Simulation summary

When B5P3Sb2 in R3m (+3% biaxial strain in the (0001) plane, other dimensions held) is calculated with r2SCAN (remark: without LO-TO splitting), the highest phonon wavenumber at q = 0 (without LO–TO splitting) is 773 cm-1. When SrPdCd4 in #187 is calculated with PET-OMat-S (machine-learned potential) (remark: without LO-TO splitting), the highest phonon wavenumber at q = 0 (without LO–TO splitting) is 169 cm-1. When Tl2AlGaS4 in #121 is calculated with HSE06 (remark: without LO-TO splitting), the highest phonon wavenumber at q = 0 (without LO–TO splitting) is 465 cm-1. We ran HSE06 on NiAs-type SnCu (under biaxial strain of +1% in the (0001) plane) (remark: without LO-TO splitting) and found that its highest phonon wavenumber at q = 0 (without LO–TO splitting) is 227 cm-1. When Ta2Ru in I4/mmm is calculated with PET-MAD-S 1.6 (machine-learned potential) (remark: without LO-TO splitting), the highest phonon wavenumber at q = 0 (without LO–TO splitting) is 212 cm-1. We ran r2SCAN on AgMg2GaO4 in #121 (remark: without LO-TO splitting) and found that its highest phonon wavenumber at q = 0 (without LO–TO splitting) is 651 cm-1. When Sr2FeO2Cl2 in I4/mmm is calculated with r2SCAN (remark: without LO-TO splitting), the highest phonon wavenumber at q = 0 (without LO–TO splitting) is 516 cm-1. When ZrWMo2Si8 in #123 is calculated with PET-OMat-S (machine-learned potential) (remark: without LO-TO splitting), the highest phonon wavenumber at q = 0 (without LO–TO splitting) is 422 cm-1. When W2SeS2Te in #8 (ε_[001] = -0.5%, uniaxial) is calculated with rVV10 (remark: without LO-TO splitting), the highest phonon wavenumber at q = 0 (without LO–TO splitting) is 392 cm-1. When TiCo4Pt in #216 is calculated with SevenNet-l3i5 (machine-learned potential) (remark: without LO-TO splitting), the highest phonon wavenumber at q = 0 (without LO–TO splitting) is 362 cm-1. When Mg2Si2PSb3 in C2 is calculated with PBEsol0+SOC (remark: without LO-TO splitting), the highest phonon wavenumber at q = 0 (without LO–TO splitting) is 459 cm-1. Measurements on GaN (F-43m) at ambient pressure find a highest zone-centre phonon of 552 cm⁻¹. We ran GFN1-xTB (tight binding) on cubic GaN (at p = 4 GPa) (remark: without LO-TO splitting) and found that its highest phonon wavenumber at q = 0 (without LO–TO splitting) is 434 cm-1. We ran PBEsol on CuNbO3 in C2/m (+1% biaxial strain in the (001) plane) (remark: without LO-TO splitting) and found that its highest phonon wavenumber at q = 0 (without LO–TO splitting) is 882 cm-1. When Sr2SnI6 in #12 (under biaxial strain of -1.5% in the (001) plane) is calculated with HSE06+D3(BJ) (remark: without LO-TO splitting), the highest phonon wavenumber at q = 0 (without LO–TO splitting) is 154 cm-1. We ran r2SCAN on Au4AgIn in C2/m (remark: without LO-TO splitting) and found that its highest phonon wavenumber at q = 0 (without LO–TO splitting) is 149 cm-1. When SrCaNBr in #186 is calculated with r2SCAN (remark: without LO-TO splitting), the highest phonon wavenumber at q = 0 (without LO–TO splitting) is 473 cm-1. We ran HSE06 on Ti4RuPd in P4/mmm (remark: without LO-TO splitting) and found that its highest phonon wavenumber at q = 0 (without LO–TO splitting) is 341 cm-1. When Rb2AgF3 in #71 is calculated with PBEsol (remark: without LO-TO splitting), the highest phonon wavenumber at q = 0 (without LO–TO splitting) is 239 cm-1. We ran PET-OMat-S+D3(BJ) (machine-learned potential) on SbGaSSe2 in R3m (remark: without LO-TO splitting) and found that its highest phonon wavenumber at q = 0 (without LO–TO splitting) is 390 cm-1. When NbMo2Ir in #40 is calculated with PET-OMAD-S (machine-learned potential) (remark: without LO-TO splitting), the highest phonon wavenumber at q = 0 (without LO–TO splitting) is 285 cm-1. When ZrPtZn in P-62m is calculated with r2SCAN (remark: without LO-TO splitting), the highest phonon wavenumber at q = 0 (without LO–TO splitting) is 214 cm-1. When Au2PdInSb in #156 is calculated with PBEsol (remark: without LO-TO splitting), the highest phonon wavenumber at q = 0 (without LO–TO splitting) is 152 cm-1. When PNO2Br6 in C2/m is calculated with HSE06+D3(BJ) (remark: without LO-TO splitting), the highest phonon wavenumber at q = 0 (without LO–TO splitting) is 2483 cm-1. When LaYO3 in #164 (at p = 2.5 GPa) is calculated with r2SCAN (remark: without LO-TO splitting), the highest phonon wavenumber at q = 0 (without LO–TO splitting) is 558 cm-1.